First-principles data

matlockite (PbFCl) (P4/nmm, tetragonal), under biaxial strain of -2.25% in the (001) plane by HSE => calculated band gap 4.46 eV [measured: unstrained PbFCl (P4/nmm): band gap = 5.2 eV (single crystal, reflection spectroscopy)]
AlGaN$_2$ (Cm, monoclinic), Cm chemical order, 56% hetero-pairs by GGA-PBEsol => volume 10.9 Å³/atom
MoO3, sheet, -1% biaxial strain in its plane by WC => energy relative to the unstrained cell 1.995 meV/atom, mean in-plane stress, positive in tension -1.957 N/m
alpha-manganese monotelluride, -4.5% axial strain along [0001] at fixed cross-section by DFT-LDA => mean Fermi velocity 3.037 10⁵ m/s, largest spin moment on one atom 3.611 μB [measured: unstrained MnTe (NiAs type, P63/mmc): ordered moment = 5 μB (for Mn)]
hcp aluminium by EAM (force field) => bulk modulus 81 GPa [measured: Al (Fm-3m): bulk modulus = 70 GPa (approximate)]
YCe$_2$O$_3$ (P$\bar{3}$m1, trigonal) by GGA-PBE => formation energy -2.86 eV/atom
TiSi2O6 (C2) by GGA-PBEsol (remark: doubtful) => electron effective mass 5.60 m_e
Nb4WC2N3 (P-6m2) by rSCAN => density of states within about 0.2 eV of the Fermi level 0.348 states/eV per atom
Pb$_2$SnSi$_3$Ge$_6$ (P31m, trigonal) by HSE03 => calculated band gap 0.00 eV
NiPd (P$\bar{3}$m1, trigonal) by DFT-LDA => magnetic moment 0.48 μB/atom
InAlP2 (R3m) by GGA-PBE => hole mass (harmonic mean over directions) 0.298 m_e
tin(II) selenide, two-dimensional (2D) nanosheet, constrained to the GeSe lattice by HSE06@PBE => electron affinity 2.98 eV